{"compound": "monoclinic NbSnS4", "space_group": "P2/m", "method": "r²SCAN+D3(BJ)-ATM", "volume [Å³ per atom]": 22.0}
{"compound": "tetragonal CoAl2", "space_group": "I4/mmm", "method": "r²SCAN", "volume [Å³ per atom]": 12.5}
{"compound": "cubic ordered Mg0.25Zn0.75O", "space_group": "Pm-3m", "method": "PBEsol", "volume [Å³ per atom]": 9.6}
{"compound": "orthorhombic HfPdSi", "space_group": "Pnma", "method": "SevenNet-l3i5 (machine-learned potential)", "volume [Å³ per atom]": 16.3, "measured": "volume = 16.05 Å³/atom (diffraction)"}
{"compound": "cubic Pb2TiSnO6", "space_group": "Fm-3m", "method": "MACE-MPA-0 (machine-learned potential)", "volume [Å³ per atom]": 13.3}
{"compound": "L12 Pd3Sn", "method": "PBEsol", "volume [Å³ per atom]": 15.7, "measured": "volume = 15.61 Å³/atom (diffraction)"}
{"compound": "tetragonal ordered Sc0.8Al0.1In0.1N", "space_group": "P4/m", "method": "PBEsol", "volume [Å³ per atom]": 11.1}
{"compound": "monoclinic ordered Sn0.5Ge0.5BiSbTe4", "space_group": "C2/m", "method": "r²SCAN", "volume [Å³ per atom]": 31.7}
{"compound": "rhombohedral ordered CaSe0.5Te0.5", "space_group": "R3m", "method": "r²SCAN", "volume [Å³ per atom]": 39.7}
{"compound": "hexagonal Al2GaB3N3P3", "space_group": "P-62m", "method": "PBEsol+D3(BJ)", "volume [Å³ per atom]": 13.7}
{"compound": "vacancy-ordered double perovskite cesium hexachlorostannate", "method": "PBEsol", "volume [Å³ per atom]": 30.8, "measured": "volume = 30.78 Å³/atom (diffraction)"}
{"compound": "trigonal ordered Al0.75Ga0.25Te0.5Se0.25S0.25", "space_group": "P3m1", "method": "PET-OMAD-S+D3(BJ) (machine-learned potential)", "volume [Å³ per atom]": 25.1}